DFT results

## tin carbide (SnC) [P63mc]
GGA-PBE results
remark: doubtful
static permittivity: 15

## argutite (germanium dioxide), +1.6% uniaxial strain along [100]
GGA-PBEsol results
static permittivity: 14
lab value: unstrained GeO2 (P42/mnm): static permittivity 14.5 (single crystal, in the basal plane, infrared reflectance)

## yttrium orthoaluminate (YAlO3) [Imma], -0.75% uniaxial strain along [001]
GGA-PBEsol results
static permittivity: 23
lab value: unstrained YAlO3 (Pnma): static permittivity 16 (298 K)

## magnesium silicon arsenide (MgSiAs2) [Pna21]
GGA-PBEsol results
static permittivity: 12

## Mg2SnSiN4 [I-4]
GGA-PBE results
static permittivity: 10

## calcium iodide (CaI2) [Pnnm]
r2SCAN+D4 results
static permittivity: 7

## GaAl2As3 [P3m1]
GGA-PBE results
remark: doubtful
static permittivity: 13

## Pb2HfTiO6 [P4mm], +0.75% biaxial strain in the (100) plane
GGA-PBE results
static permittivity: 101

## 2H-tin disulfide [P-3m1]
PBE+D3(BJ) results
static permittivity: 15
lab value: static permittivity 17.8 (in the basal plane, infrared reflectivity)

## alpha-silicon nitride, -2.4% biaxial strain in the (0001) plane
r2SCAN+D3(BJ)-ATM results
static permittivity: 8
lab value: unstrained Si3N4 (α, P31c): static permittivity 7.68 (CVD, at 35 GHz, density 3.15 g/cm3)

## Ge5SiN8 [I-4]
GGA-PBEsol results
static permittivity: 12

## Sr3CdF8 [Pm-3m]
GGA-PBE results
static permittivity: 9

## ScInN2 [P-3m1]
GGA-PBEsol results
remark: doubtful
static permittivity: 44

## TiSiC2 [P63mc]
GGA-PBE results
remark: doubtful
static permittivity: 24

## lithium niobite (LiNbO2), +2% biaxial strain in the (11-20) plane
GGA-PBEsol results
static permittivity: 16

## LiNaClBr [R3m], +3% biaxial strain in the (0001) plane, other dimensions held
GGA-PBE results
static permittivity: 34

## K2Be2AsSb [P-6m2]
GGA-PBEsol results
remark: doubtful
static permittivity: 11

## CdCl2 [R-3m]
RPBE+D3 results
static permittivity: 8

## Ga4SeS3 [P3m1], -2.4% biaxial strain in the (0001) plane, other dimensions held
PBE+D3(BJ) results
static permittivity: 9

## Ga3AlP4 [Amm2], -1.5% biaxial strain in the (001) plane
GGA-PBEsol results
static permittivity: 12

## K2HF [P4/mmm], +1% biaxial strain in the (110) plane
r2SCAN meta-GGA results
static permittivity: 7

## gallium phosphide (GaP) [R-3m], at 12 GPa
DFT-LDA results
static permittivity: 13
lab value: GaP (cubic, F-43m) at ambient pressure: static permittivity 11.1

## CdZn2S3 [P3m1]
GGA-PBE results
static permittivity: 10

## GaAl2PAs2 [P3m1], -0.5% uniaxial strain along [0001]
GGA-PBEsol results
static permittivity: 12